DFT results

tetragonal Bi5Cu4Y2 (space group I4/mmm, tetragonal); DFT-r2SCAN; average volume per atom: 23.4 Å3/atom
tetragonal As2GeMg (space group I-42d, tetragonal), +1.2% biaxial strain in the (100) plane; PBE0-1/3; computed lowest direct bandgap: 2.559 eV
tetragonal Ag3AlS4 (space group I-42m, tetragonal); DFT-PBEsol; average volume per atom: 21.3 Å3/atom
orthorhombic O3PbZn2 (space group Immm, orthorhombic); HSEsol; computed E_gap: 2.70 eV
orthorhombic InKS2 (space group Pna2_1, orthorhombic), -1% biaxial strain in the (100) plane; DFT-HSE06; computed lowest direct bandgap: 3.215 eV
monoclinic C3H3BrN2O3 (space group P2_1/m, monoclinic), +1% biaxial strain in the (100) plane; rVV10; energy difference ΔE with respect to the unstrained lattice: 0.242 meV atom⁻¹; average in-plane stress (σ_xx + σ_yy)/2 (tensile > 0): 0.324 GPa
tetragonal CrCu2NZn (space group P4/mmm, tetragonal), -3% biaxial strain in the (001) plane; DFT-HSE06; average DOS within approximately ±0.2 eV of the Fermi level: 0.165 states/eV per atom; spin polarization ratio near the Fermi energy: -23.19 %; highest spin moment of any atom: 2.786 μB
NbS2 (space group R-3m), +2.4% biaxial strain in the (0001) plane, other dimensions held; HSE06+D3(BJ); computed E_gap: 0.00 eV [experiment: unstrained NbS2 (P63/mmc): band gap 0 eV (a metal, no gap)]
tetragonal Ag2CaGe2 (space group I4/mmm, tetragonal), +3% biaxial strain in the (001) plane; TM (remark: doubtful: the cell isn't fully relaxed); average volume per atom: 20.4 Å3/atom [experiment: unstrained Ag2CaGe2 (I4/mmm): volume 20.49 Å³/atom (diffraction)]
hexagonal CrO (space group P-62m, hexagonal); DFT-r2SCAN (remark: not the ground state); average DOS within approximately ±0.2 eV of the Fermi level: 0.557 states/eV per atom; spin polarization ratio near the Fermi energy: 82.88 %; highest spin moment of any atom: 3.331 μB
trigonal Ni2PtRu6 (space group P-3m1, trigonal); DFT-r2SCAN; average volume per atom: 13.2 Å3/atom
monoclinic Br2O6Sr (space group C2/c, monoclinic); DFT-r2SCAN; D_calc: 3.860 g/cm³; average nearest-neighbor distance: 1.774 Å; a-axis lattice constant: 11.81 Å; unit-cell parameter b: 7.884 Å; c lattice constant: 8.105 Å; conventional unit cell angle β: 128.5 deg